ordered In0.5Ga0.5Se [R3m, no. 160] (with the lattice vectors of InGaS2) was studied in PBE0@PBE, where its theoretical Eg^dir equals 2.167 eV. Within HSEsol, Ruddlesden-Popper Ba3Zr2S7 [I4/mmm, no. 139] is found to have a theoretical Eg^dir of 1.532 eV. In the lab, Ba3Zr2S7 (P42/mnm) shows a band gap of 1.28 eV (single crystal, 295 K, photoluminescence peak). Within hybrid DFT (HSE06), AlAsO4 [P3221] (on the lattice of AlPO4) is found to have a theoretical Eg^dir of 5.855 eV. h-BN [P63/mmc] (+1.5% biaxial strain in the (0001) plane, other dimensions held) was studied in HSE06@PBE, where its theoretical Eg^dir equals 4.673 eV. Experimentally, BN (hexagonal (h-BN), P63/mmc) has a smallest direct gap of 6.4 eV (film, 300 K, photocurrent spectroscopy). KLiNb2O6 [R3, no. 146] was studied in DFT (PBEsol), where its theoretical Eg^dir equals 2.627 eV. Within PBE0@PBE, InGaAlP3 [Cm, no. 8] (-1% [010] uniaxial strain) is found to have a theoretical Eg^dir of 3.002 eV. Within DFT (r2SCAN), SnWO5 [Cc, no. 9] (at 6 gigapascals) (remark: doubtful) is found to have a theoretical Eg^dir of 1.848 eV. MgCdZn8Se10 [P3m1] (+3% biaxial strain in the (10-10) plane) was studied in HSE06@PBE, where its theoretical Eg^dir equals 1.556 eV. cubic barium titanate [Pm-3m, no. 221] was studied in DFT (PBEsol), where its theoretical Eg^dir equals 1.856 eV. In the lab, BaTiO3 (Pm-3m) shows a band gap of 3.41 eV (thermal gap from high-temperature equilibrium conductivity (above 600 C), conductivity minimum vs PO2). Within PBE0@PBE, Ge2SiN4 [P21/m] (+0.75% biaxial strain in the (001) plane) is found to have a theoretical Eg^dir of 5.168 eV. Within PBE0@PBE, ordered ZnS0.5Se0.5 [P-4m2, no. 115] (+3% equibiaxial strain in (100), other strain components zero) is found to have a theoretical Eg^dir of 3.095 eV. cubic ZrO2 [Fm-3m] was studied in GW (G0W0@PBE), where its theoretical Eg^dir equals 5.179 eV. As measured, ZrO2 (monoclinic, P21/c) has a smallest direct gap of 5.3 eV (electron energy loss spectroscopy). Within hybrid DFT (HSE06), titanium orthosilicate (TiSiO4) [P2, no. 3] (-1.5% equibiaxial strain in (001), other strain components zero) is found to have a theoretical Eg^dir of 5.832 eV. HfO2 [P42/nmc] (-2% biaxial strain in the (001) plane) was studied in DFT (PBE), where its theoretical Eg^dir equals 4.770 eV. Experimentally, unstrained HfO2 (phase not stated) has a smallest direct gap of 5.9 eV. Within HSE03, manganese phosphorus trisulfide (MnPS3) [C2/m, no. 12] (-4.5% [100] uniaxial strain) is found to have a theoretical Eg^dir of 2.501 eV and a maximum local spin moment of 4.430 Bohr magnetons. As measured, unstrained MnPS3 (C2/m) has an ordered moment of 4.43 μB (for Mn, by neutron diffraction). As measured, unstrained MnPS3 (monoclinic, C2/m) has a band gap of 3.0 eV. Within PBE0, Ca3AsSb [Pm-3m, no. 221] (+1.2% [110] uniaxial strain) is found to have a theoretical Eg^dir of 1.593 eV. Within DFT (PBEsol), Ba2SnTiO6 [P4/mmm, no. 123] is found to have a theoretical Eg^dir of 2.063 eV. ordered Zr0.25Ti0.75O2 [P2, no. 3] was studied in HSEsol, where its theoretical Eg^dir equals 4.253 eV. Within GLLB-SC, LiCAF (LiCaAlF6) [P-31c, no. 163] ((0001) biaxial strain, ε = -0.75%) is found to have a theoretical Eg^dir of 13.89 eV. Measurements on unstrained LiCaAlF6 (P-31c) find an optical gap of 11.07 eV (VUV absorption edge at 112 nm). Within PBE0, TiSi2O6 [C222] is found to have a theoretical Eg^dir of 6.869 eV. beta-indium monoselenide [P63/mmc, no. 194] ((0001) biaxial strain, ε = +0.8%) was studied in GW (G0W0@PBE), where its theoretical Eg^dir equals 0.760 eV. Measurements on InSe (P63/mmc) find a band gap of 1.34 eV (as the energy of the lowest free exciton, at 17 K, by optical absorption, on a single crystal). Mg4SnN4 [P-43m, no. 215] was studied in revPBE, where its theoretical Eg^dir equals 0.884 eV. A sheet of In2Ga4Se3S3 (+1.5% uniaxial strain along a shortest lattice vector) was studied in DFT (PBE), where its theoretical Eg^dir equals 2.054 eV. Within hybrid DFT (HSE06), BaHfSn2O7 [Imma, no. 74] is found to have a theoretical Eg^dir of 3.798 eV.